{"formula": "ZrSnSe2Te2", "sg": "C2/m", "xc": "PBEsol", "DOS within ~0.2 eV of EF [states/eV per atom]": 0.415, "GH [GPa]": 16.96, "Young's modulus E in the Hill approximation [GPa]": 44.16, "Hill-averaged Poisson ratio": 0.302, "vL (polycrystal) [km s⁻¹]": 3.117, "speed of sound (shear waves, polycrystal) [km s⁻¹]": 1.661}
{"formula": "YNbO4", "sg": "P2/c", "xc": "LDA", "remark": "doubtful: it includes the strain energy of another functional's geometry", "ΔHf [eV/atom]": -3.60}
{"formula": "BeHgZnSe3", "sg": "Imm2", "xc": "r2SCAN", "electron effective mass m* [mₑ]": 0.12}
{"formula": "Ga2Al3N5", "sg": "I4/mmm", "case": "external pressure of 8 GPa", "xc": "PET-OMAD-S (machine-learned potential)", "V/N [A^3/atom]": 8.5}
{"formula": "Mg3HgIr2Cu6", "sg": "R3m", "xc": "PBEsol", "V/N [A^3/atom]": 14.5}
{"formula": "RhNiZn2", "sg": "P4/mmm", "xc": "PBEsol", "incompressibility [GPa]": 187}
{"formula": "rhombohedral BaBiO3", "xc": "r2SCAN", "remark": "without LO-TO splitting", "maximum zone-center phonon frequency (no LO-TO splitting) [cm-1]": 518, "lab value": "BaBiO3 (monoclinic distorted perovskite, C2/m): highest zone-centre phonon = 570 cm⁻¹ (Raman scattering)"}
{"formula": "Al4BSb5", "sg": "Imm2", "xc": "HISS+SOC", "computed Eg [eV]": 1.13}
{"formula": "Cu2C", "sg": "Fm-3m", "xc": "HSE06", "remark": "without LO-TO splitting", "maximum zone-center phonon frequency (no LO-TO splitting) [cm-1]": 345}
{"formula": "RbICl2", "sg": "P63/mmc", "xc": "DD-RSH-CAM", "computed direct band gap [eV]": 5.769}
{"formula": "chalcopyrite AgInS2", "xc": "HSE06", "computed direct band gap [eV]": 1.550, "lab value": "band gap = 1.91 eV (chalcopyrite, 300 K, direct, unpolarised light, photoconductivity)"}
{"formula": "In3AlP4", "sg": "R3m", "case": "[11-20], [0001] shear strain component = +2.25%", "xc": "PBEsol", "lowest zone-centre optic mode frequency (negative when imaginary) [cm-1]": 43.77}
{"formula": "VTa3CN3", "sg": "P3m1", "xc": "HSE06", "DOS within ~0.2 eV of EF [states/eV per atom]": 0.284}
{"formula": "spinel CdIn2O4", "sg": "Fd-3m", "case": "+1% biaxial strain in the (110) plane", "xc": "HSE03", "computed Eg [eV]": 2.21}
{"formula": "wurtzite AlP", "xc": "PET-OMAD-S (machine-learned potential)", "Debye temperature from elastic constants [K]": 502.4, "lab value": "AlP (F-43m): Debye temperature = 687 K (300 K)"}
{"formula": "CaAl2Se4", "sg": "I422", "xc": "r2SCAN+D3(BJ)-ATM", "V/N [A^3/atom]": 24.8}
{"formula": "KC", "sg": "Immm", "xc": "r2SCAN", "ΔHf [eV/atom]": 0.08}
{"formula": "CsRb2GaF6", "sg": "P-1", "xc": "MS0", "remark": "doubtful: it includes the strain energy of another functional's geometry", "mixing enthalpy with respect to P-1 Rb3GaF6 and P-1 Cs3GaF6 [meV/atom]": 18.63}
{"formula": "Y2ZnIn", "sg": "Fm-3m", "case": "(110) biaxial strain, ε = +1%", "xc": "r2SCAN", "mass per unit volume [g/cc]": 5.928, "mean nearest-neighbour distance [Å]": 3.175, "minimum first-shell distance around Y [Å]": 3.174, "largest Y–ligand distance in the first coordination shell [Å]": 3.214, "(110) out-of-plane strain [%]": -0.576}
{"formula": "MoRu3", "sg": "P63/mmc", "xc": "HISS", "V/N [A^3/atom]": 13.5}
{"formula": "Mg3Nd", "sg": "Fm-3m", "xc": "PBEsol", "a-axis lattice constant [Å]": 7.374, "mass per unit volume [g/cc]": 3.598, "mean nearest-neighbour distance [Å]": 3.193, "mean interatomic distance between magnesium and its 8 nearest neighbouring atoms [Å]": 3.193, "lab value": "a = 7.391 Å (diffraction)"}
{"formula": "Sr2SI2", "sg": "R-3m", "xc": "vdW-DF-cx", "V/N [A^3/atom]": 36.3}
{"formula": "RuGeSi", "sg": "P-62m", "xc": "PET-OMat-S (machine-learned potential)", "V/N [A^3/atom]": 14.9}
{"formula": "ZrSn2S2Se4", "sg": "P3m1", "case": "under uniaxial strain of -2.4% in the [0001] direction", "xc": "rVV10", "strain energy [meV/atom]": 1.616, "σ (uniaxial, tension positive) [GPa]": -0.868}